First-principles data

1. Ge2MnTe4 (space group R-3m, no. 166), iron-for-manganese substitution, 1/4 substitution: r2SCAN+rVV10 lattice constant a 3.979 Å, lattice constant c 41.36 Å, mean distance from the doped site to its 6 nearest neighbours 2.736 Å, change in volume per atom -0.651 %
2. Hf2Zr2Ti3N7 (space group R3m, no. 160): DFT-r2SCAN lattice constant a 3.136 Å, lattice constant c 53.55 Å
3. MgGa5O8 (space group F-43m, no. 216), nitrogen-for-oxygen substitution (next to 4 Ga), 12.5% N substitution: DFT-r2SCAN lattice constant a 8.343 Å, mean distance from the doped site to its 4 nearest neighbours 1.931 Å, change in volume per atom -3.120 %
4. B2 NiAl (space group Pm-3m), Si substituting for Ni, 1 in 16: DFT-r2SCAN lattice constant a 2.874 Å, mean distance from the doped site to its 8 nearest neighbours 2.572 Å, change in volume per atom 1.141 %
5. TaCrN (space group P31m, no. 157): DFT-r2SCAN lattice constant a 5.066 Å, lattice constant c 4.637 Å
6. NdO2 (neodymium dioxide) (space group C2/m, no. 12): DFT-PBEsol lattice constant a 6.608 Å, lattice constant b 3.982 Å, lattice constant c 6.394 Å, density 7.030 g/cm³, mean distance to the nearest neighbour 2.037 Å, β of the conventional cell 98.24 °
7. KGeF2Cl (space group P21/m, no. 11): DFT-r2SCAN lattice constant a 5.568 Å, lattice constant b 5.945 Å, lattice constant c 7.029 Å
8. TiAu3Zn2 (space group P4/mmm, no. 123), lithium-for-zinc substitution, 1/8 substitution: DFT-r2SCAN lattice constant a 3.078 Å, lattice constant c 10.13 Å, mean distance from the doped site to its 14 nearest neighbours 2.906 Å, change in volume per atom -0.524 %
9. Zn4In4PO9 (space group R3m), middle pair: DFT-r2SCAN lattice constant a 7.066 Å, lattice constant c 34.60 Å, shortest distance between the two P atoms 4.361 Å
10. Ca2Pd4AgSb3 (space group P-4m2, no. 115): DFT-r2SCAN lattice constant a 4.499 Å, lattice constant c 10.81 Å
11. L10 AuCu: DFT-r2SCAN lattice constant a 2.853 Å, lattice constant c 3.570 Å [measured: a = 2.8, c = 3.67 Å (diffraction)]
12. Chevrel-phase Mo3S4: DFT-r2SCAN lattice constant a 9.239 Å, lattice constant c 10.98 Å [measured: a = 9.2, c = 10.88 Å (α)]
13. Ba2H3Br (space group P-3m1, no. 164), oxygen-for-hydrogen substitution (12-fold site), 16.7% O substitution: DFT-r2SCAN lattice constant a 4.385 Å, lattice constant c 7.720 Å, mean distance from the doped site to its 12 nearest neighbours 2.857 Å, change in volume per atom -1.955 %
14. InGa5Te4S2 (space group Cm), I substituting for Te (site 3 of 4), 12.5% I: r2SCAN+D3(BJ) lattice constant a 17.42 Å, lattice constant b 4.033 Å, lattice constant c 10.45 Å, mean distance from the doped site to its 3 nearest neighbours 2.887 Å, change in volume per atom 1.833 %
15. In3Al3P2Sb4 (space group P1, no. 1): DFT-r2SCAN lattice constant a 4.315 Å, lattice constant b 7.503 Å, lattice constant c 11.51 Å
16. Sr4In2N (space group I41/amd, no. 141), calcium-for-strontium substitution (13-fold site), 1/16 substitution: DFT-r2SCAN lattice constant a 5.238 Å, lattice constant c 30.37 Å, mean distance from the doped site to its nearest neighbour 2.330 Å, change in volume per atom -1.021 %
17. TaMoS3Te (space group P2/m, no. 10), tungsten-for-molybdenum substitution, 1/4 substitution: r2SCAN+D3(BJ) lattice constant a 5.791 Å, lattice constant b 3.216 Å, lattice constant c 13.07 Å, mean distance from the doped site to its 6 nearest neighbours 2.478 Å, change in volume per atom -0.048 %
18. Sr2SbSnAs (space group P-1, no. 2), germanium-for-arsenic substitution, 1/6 substitution: DFT-r2SCAN lattice constant a 4.536 Å, lattice constant b 7.157 Å, lattice constant c 11.28 Å, mean distance from the doped site to its 6 nearest neighbours 3.048 Å, change in volume per atom 0.441 %
19. In3Se2S2 (space group R3m, no. 160), nitrogen-for-sulfur substitution (site 1 of 2), 1/8 substitution: DFT-r2SCAN lattice constant a 7.838 Å, lattice constant c 19.65 Å, mean distance from the doped site to its 4 nearest neighbours 2.245 Å, change in volume per atom -3.763 %
20. RbPS3 (space group Immm, no. 71): DFT-HSE06 lattice constant a 7.119 Å, lattice constant b 8.918 Å, lattice constant c 9.426 Å, density 2.360 g/cm³, mean distance to the nearest neighbour 2.330 Å, shortest distance between two atoms 1.970 Å [measured: a = 6.953 Å (single crystal, 223 K, single-crystal X-ray diffraction, on the paper's own axes)]
21. AgCuAl2Te4 (space group I-4, no. 82), sulfur-for-tellurium substitution, 1/16 substitution: DFT-r2SCAN lattice constant a 6.152 Å, lattice constant c 11.98 Å, mean distance from the doped site to its 4 nearest neighbours 2.396 Å, change in volume per atom -2.289 %
22. HfMoSn2Se8 (space group C2/m): r2SCAN+rVV10 lattice constant a 12.10 Å, lattice constant b 7.428 Å, lattice constant c 8.979 Å, density 6.307 g/cm³, mean distance to the nearest neighbour 2.630 Å, β of the conventional cell 131.7 °
23. CoCuSn4 (space group P4/mmm, no. 123): DFT-r2SCAN lattice constant a 4.436 Å, lattice constant c 6.267 Å
24. Sc6Te3SeS2 (space group C2/m), Cl substituting for S, 25% Cl: DFT-r2SCAN lattice constant a 6.848 Å, lattice constant b 11.86 Å, lattice constant c 6.912 Å, mean distance from the doped site to its 6 nearest neighbours 2.840 Å, change in volume per atom 1.302 %
25. ordered PbCd3Se2.5Te1.5 (space group P1, no. 1): DFT-HSE06 lattice constant a 4.478 Å, lattice constant b 8.484 Å, lattice constant c 14.64 Å
26. Fe5O8 (space group C2/m, no. 12): DFT-r2SCAN lattice constant a 10.10 Å, lattice constant b 5.532 Å, lattice constant c 4.879 Å, density 5.228 g/cm³, mean distance to the nearest neighbour 1.900 Å, β of the conventional cell 108.4 °
27. ordered In0.125Al0.875P (space group Cm, no. 8), arsenic-for-phosphorus substitution (site 4 of 8), 1/24 substitution: DFT-r2SCAN lattice constant a 6.774 Å, lattice constant b 3.911 Å, lattice constant c 25.68 Å, mean distance from the doped site to its 4 nearest neighbours 2.486 Å, change in volume per atom 0.451 %
28. B2 ruthenium aluminide (space group Pm-3m, no. 221), cadmium-for-ruthenium substitution, 1/16 substitution: DFT-r2SCAN lattice constant a 2.997 Å, mean distance from the doped site to its 8 nearest neighbours 2.727 Å, change in volume per atom 1.465 %
29. Ta4AlC3 MAX phase, magnesium-for-tantalum substitution (6-fold site), 12.5% Mg substitution: DFT-r2SCAN lattice constant a 3.132 Å, lattice constant c 24.25 Å, mean distance from the doped site to its 6 nearest neighbours 2.326 Å, change in volume per atom 0.833 %
30. MoAlGe (space group Fmm2): DFT-r2SCAN lattice constant a 4.615 Å, lattice constant b 4.616 Å, lattice constant c 8.458 Å, density 7.209 g/cm³, mean distance to the nearest neighbour 2.678 Å, mean distance from Al to its 10 nearest neighbours 2.738 Å
31. TaNbMoRh (space group F-43m, no. 216): DFT-r2SCAN lattice constant a 6.382 Å
32. ZnInGa (space group P-1, no. 2): DFT-PBEsol lattice constant a 3.999 Å, lattice constant b 5.233 Å, lattice constant c 6.345 Å, density 7.165 g/cm³, mean distance to the nearest neighbour 2.646 Å, mean distance from Ga to its 4 nearest neighbours 2.672 Å